HISS predicts that AgLiO (Cmmm) has a mean atomic volume of 12.2 A^3/atom.
PBEsol predicts that YLu5Al2O2 (I4/mmm) has a mean atomic volume of 19.0 A^3/atom.
HSE06 predicts that AgHf (P4/nmm) has a mean atomic volume of 19.6 A^3/atom.
PBEsol predicts that Cd2YAsO6 (R3) has a mean atomic volume of 12.0 A^3/atom.
PBEsol gives CuAl2-type In2Cu (I4/mcm) a mean atomic volume of 19.1 A^3/atom.
rMS-RPBEl predicts that YLaPS (R3m) has a mean atomic volume of 24.4 A^3/atom.
r²SCAN gives PdHfGe (F-43m) a mean atomic volume of 18.8 A^3/atom.
HSE06 gives ZnHg3STe3 (R3m) (under biaxial strain of -1.2% in the (11-20) plane) a mean atomic volume of 30.7 A^3/atom.
r²SCAN predicts that Cs2PtF4Cl2 (I4/mmm) has a mean atomic volume of 23.0 A^3/atom.
r2SCAN+SOC gives B2 ruthenium monoaluminide (Pm-3m) (uniaxial [001] strain of -2.4%) a mean atomic volume of 13.1 A^3/atom. Experiment gives unstrained RuAl (Pm-3m) a volume of 13.39 Å³/atom (diffraction).
r²SCAN predicts that WO3 (P4/nmm) (-3.6% biaxial strain in the (100) plane) (remark: doubtful: the cell's symmetry or starting geometry may have kept it from a lower structure) has a mean atomic volume of 13.5 A^3/atom. In the lab, unstrained WO3 (P4/nmm) shows a volume of 13.83 Å³/atom (diffraction).
PBEsol predicts that KB2AsO6 (R-3) has a mean atomic volume of 11.5 A^3/atom.